DFT results

cesium cadmium nickel fluoride Cs<sub>4</sub>CdNi<sub>3</sub>F<sub>12</sub> (#166) / DFT (r2SCAN) / volume: 16.6 Å³ per atom [observed: volume 16.70 Å³/atom (diffraction)]
ordered In<sub>0.5</sub>Ga<sub>0.5</sub>As<sub>0.75</sub>Sb<sub>0.25</sub> (#156) / GFN1-xTB (tight binding) / volume: 26.6 Å³ per atom
MgH2 (Pa-3) / DFT (r2SCAN) / volume: 9.1 Å³ per atom [observed: MgH2 (P42/mnm): volume 10.27 Å³/atom (diffraction)]
SiH (P-3m1) / rev-vdW-DF2 / volume: 16.2 Å³ per atom [observed: volume 17.15 Å³/atom (diffraction)]
W3Ge2Si4 (Cm), at 8 GPa / DFT-PBEsol / volume: 13.4 Å³ per atom
MnNiP (P-62m), +3% biaxial strain in the (0001) plane / SevenNet-l3i5 (machine-learned potential) / volume: 11.6 Å³ per atom
NiAs-type TiAs / DFT-PBE / volume: 17.8 Å³ per atom
Au<sub>2</sub>In intermetallic (#194) / DFT (r2SCAN) / volume: 19.2 Å³ per atom
ordered BiTe<sub>0.25</sub>Se<sub>0.75</sub> (#166), (0001)-plane biaxial strain: +1% / PET-MAD-S 1.6 (machine-learned potential) / volume: 29.4 Å³ per atom
alabandite (MnS), at p = 12 GPa / DFT-PBE (remark: not the ground state) / volume: 14.0 Å³ per atom [observed: MnS (Fm-3m) at ambient pressure: volume 17.82 Å³/atom (diffraction)]
copper cadmium selenide CuCdSe<sub>2</sub> (#160) / DFT-PBEsol / volume: 23.6 Å³ per atom
Fe<sub>2</sub>CoPt intermetallic (#160) / PET-OMat-S (machine-learned potential) / volume: 12.8 Å³ per atom
MnFePtNi9 (P4mm), -0.8% biaxial strain in the (110) plane / MACE-MPA-0 (machine-learned potential) / volume: 11.5 Å³ per atom
zirconium hydride ZrH<sub>2</sub> (#141) / DFT-PBE / volume: 12.2 Å³ per atom [observed: ZrH2 (I4/mmm): volume 9.09 Å³/atom (diffraction)]
molybdenum tungsten oxide MoWO<sub>5</sub> (#38) / SevenNet-0 (machine-learned potential) / volume: 14.2 Å³ per atom
Ni3SeO6 (R3) / SevenNet-0 (machine-learned potential) (remark: not the ground state) / volume: 10.1 Å³ per atom
NiPtAu<sub>2</sub> intermetallic (#187) / DFT-PBE / volume: 15.8 Å³ per atom
platinum tin tungsten sulfide PtSnWS<sub>6</sub> (#156) / rev-vdW-DF2 / volume: 19.9 Å³ per atom
TbAs (Fm-3m), -0.5% uniaxial strain along [110] / MACE-MPA-0 (machine-learned potential) / volume: 25.1 Å³ per atom [observed: unstrained TbAs (Fm-3m): volume 24.69 Å³/atom (diffraction)]
bismuth chromium oxide Bi<sub>2</sub>CrO<sub>6</sub> (#121) / DFT-PBE / volume: 15.3 Å³ per atom
Hg5S4Te (I-4m2), +3% biaxial strain in the (100) plane / DFT (r2SCAN) / volume: 28.7 Å³ per atom
SnBiSbSe4 (R3m), +1% uniaxial strain along [0001] / DFT-PBEsol / volume: 25.9 Å³ per atom
ordered Ge<sub>1.5</sub>Si<sub>1.5</sub>N<sub>4</sub> (#44), (001)-plane biaxial strain: +1% / PET-OMAD-S (machine-learned potential) / volume: 9.2 Å³ per atom
calcium nickel tungsten oxide Ca<sub>2</sub>NiWO<sub>6</sub> (#225) / MACE-MPA-0 (machine-learned potential) / volume: 12.3 Å³ per atom [observed: Ca2NiWO6 (P21/c): volume 11.50 Å³/atom (diffraction)]